C<sub>4</sub>Si<sub>3</sub>Ti (#156) (under uniaxial strain of +2.4% in the [0001] direction) was studied in r²SCAN, where its cell volume per atom equals 11.2 Å^3/atom.

CuO<sub>3</sub>V (#8) was studied in r²SCAN, where its lowest ω<sub>opt</sub>(Γ) (< 0 if imaginary) equals 105.5 cm^-1.

Within HSE06, CdGeBr6 (R-3) (on the lattice of CdSiBr6) is found to have a calculated minimum direct band gap of 1.625 eV.

B<sub>3</sub>GaN<sub>3</sub>P (#160) was studied in GGA-PBEsol, where its formation energy from the elements equals -0.51 eV/atom.

Within r²SCAN, Br<sub>6</sub>InMgRb (#149) (remark: without LO-TO splitting) is found to have a highest-frequency Γ mode without LO–TO splitting of 251 cm^-1.

wolframite-type nickel(II) molybdate (#13) ((001) biaxial strain, ε = -1%) was studied in HSE06 (remark: not the ground state; without LO-TO splitting), where its highest-frequency Γ mode without LO–TO splitting equals 905 cm^-1. Experiment gives unstrained NiMoO4 (P2/c) a highest zone-centre phonon of 852 cm⁻¹ (polycrystal, 295 K, Raman spectroscopy).

Within MACE-MPA-0 (machine-learned potential), AgCuIn<sub>2</sub>Se<sub>2</sub>Te<sub>2</sub> (#1) (sheared by +1.5% between the [010] and [100] axes) is found to have a ΔE vs. the undeformed cell of 0.457 meV atom⁻¹ and a σ<sub>shear</sub> of 0.325 GPa.

Cu<sub>2</sub>YZn<sub>3</sub> (#191) was studied in r²SCAN+rVV10, where its formation energy from the elements equals -0.34 eV/atom.

LuO<sub>6</sub>SbTi (#149) was studied in r²SCAN+D3(BJ), where its static relative permittivity equals 19.8.

ordered CaSn<sub>2</sub>Se<sub>2.5</sub>S<sub>0.5</sub> (#65) was studied in HISS, where its enthalpy of mixing ΔH<sub>mix</sub> from the I4/mmm end members CaSn<sub>2</sub>S<sub>3</sub> and CaSn<sub>2</sub>Se<sub>3</sub> equals -1.450 meV atom⁻¹.

Within WC, Ag<sub>2</sub>BeSnTe<sub>4</sub> (#121) (remark: doubtful: it includes the strain energy of another functional's geometry) is found to have a formation energy from the elements of -0.11 eV/atom.

trirutile-type Bi<sub>2</sub>MgO<sub>6</sub> ((001) biaxial strain, ε = +0.5%) was studied in AM05, where its cell volume per atom equals 13.1 Å^3/atom.

Within HSE06, Mo<sub>5</sub>V (#65) is found to have a cell volume per atom of 15.0 Å^3/atom.

HfAu2 (I4/mmm) was studied in GGA-PBEsol, where its near-Fermi-level density of states (DOS, window half-width ≈ 0.2 eV) equals 0.482 states/eV per atom, its mean Fermi velocity ⟨v<sub>F</sub>⟩ equals 3.018 10⁵ m/s, its direction-averaged ω<sub>p</sub> equals 2.918 eV, its basal-plane Drude plasma energy ħω_p equals 3.060 eV, its intraband plasma frequency ω<sub>p</sub> (E ∥ c) equals 2.609 eV and its direction-averaged ρλ equals 22.55 10⁻¹⁶ Ω m².

ordered BeSiP<sub>1.5</sub>As<sub>0.5</sub> (#5) was studied in r²SCAN, where its hole effective mass (harmonic mean over directions) equals 0.284 m0, its G<sub>Hill</sub> equals 73.32 GPa, its Young's modulus E in the Hill approximation equals 175.3 GPa, its polycrystalline Poisson's ratio ν (Hill average) equals 0.195 and its longitudinal sound speed in the polycrystalline material equals 8.146 km s⁻¹.

Within TPSS, RhGeO4 (Cmmm) (+2% uniaxial strain along [010]) is found to have a near-Fermi-level density of states (DOS, window half-width ≈ 0.2 eV) of 0.504 states/eV per atom.

Within LDA, AuCa<sub>4</sub>Zn (#123) is found to have a cell volume per atom of 27.3 Å^3/atom.

distrontium silicate (Sr<sub>2</sub>SiO<sub>4</sub>) (#139) was studied in AM05, where its static relative permittivity equals 16.8.

Within r²SCAN+D3(BJ), SSnTe (#156) is found to have a cell volume per atom of 27.4 Å^3/atom.

Mg2NbPd3 (P4/mmm) (+1% biaxial strain in the (100) plane) was studied in r²SCAN, where its c lattice constant equals 11.01 Å, its density equals 7.995 g cm⁻³, its average nearest-neighbor distance ⟨d<sub>NN</sub>⟩ equals 2.762 Å, its minimum first-shell distance around Mg equals 2.741 Å, its maximum distance from Mg to its first-shell neighbors equals 2.973 Å and its strain along the (100) plane normal equals -0.656 %.

MoPt (#123) was studied in r²SCAN, where its formation energy from the elements equals -0.28 eV/atom.

AsGa<sub>3</sub>N<sub>2</sub> (#156) ((10-10) biaxial strain, ε = +2%) was studied in HSE06 (remark: doubtful), where its ΔE vs. the undeformed cell equals 9.316 meV atom⁻¹.

ClFGdI (#160) was studied in HSE06+D3(BJ), where its cell volume per atom equals 24.2 Å^3/atom.

tantalum hemihydride (Ta<sub>2</sub>H) (#141) was studied in HSE06, where its near-Fermi-level density of states (DOS, window half-width ≈ 0.4 eV) equals 0.419 states/eV per atom.

Within HSE06, VRuGa (I4mm) is found to have a near-Fermi-level density of states (DOS, window half-width ≈ 0.2 eV) of 0.280 states/eV per atom and a mean Fermi velocity ⟨v<sub>F</sub>⟩ of 4.373 10⁵ m/s.

Within HSE06, GeCu2O4 (Fddd) (+2% biaxial strain in the (110) plane) (remark: without LO-TO splitting) is found to have a highest-frequency Γ mode without LO–TO splitting of 807 cm^-1.

Within r²SCAN, ordered Hg<sub>0.5</sub>Cd<sub>0.5</sub>Se (#26) is found to have a cell parameter a of 4.360 Å, a lattice constant b of 7.532 Å, a c lattice constant of 7.118 Å, a density of 6.691 g cm⁻³ and an average nearest-neighbor distance ⟨d<sub>NN</sub>⟩ of 2.660 Å.

strontium fluorotitanate (SrTiF<sub>6</sub>) (#225) was studied in GGA-PBEsol (remark: doubtful), where its electron effective mass m* equals 4.94 m0.

BaAg2Si2 (I4/mmm) (on the lattice of BaAg2Ge2) was studied in HSE12s+SOC, where its calculated energy gap equals 0.00 eV.

Within r²SCAN+D3(BJ)-ATM+SOC, BaLa<sub>2</sub>Mg<sub>3</sub> (#123) is found to have a cell volume per atom of 34.0 Å^3/atom.

zinc monosulfide (ZnS) (#156) ((11-20) biaxial strain, ε = +2%) was studied in r²SCAN, where its static relative permittivity equals 8.9. As measured, unstrained ZnS (F-43m) has a static permittivity of 8.9 (300 K, oscillator fit to infrared reflectivity).

B<sub>4</sub>LuY<sub>3</sub> (#8) was studied in GGA-PBEsol, where its near-Fermi-level density of states (DOS, window half-width ≈ 0.4 eV) equals 0.637 states/eV per atom, its G<sub>Hill</sub> equals 51.94 GPa, its Young's modulus E in the Hill approximation equals 125.6 GPa, its highest Gamma-point phonon wavenumber of the calculated cell equals 966.3 cm^-1, its enthalpy of mixing ΔH<sub>mix</sub> from the Cmcm end members YB and LuB equals 3.834 meV atom⁻¹ and its polycrystalline Poisson's ratio ν (Hill average) equals 0.209.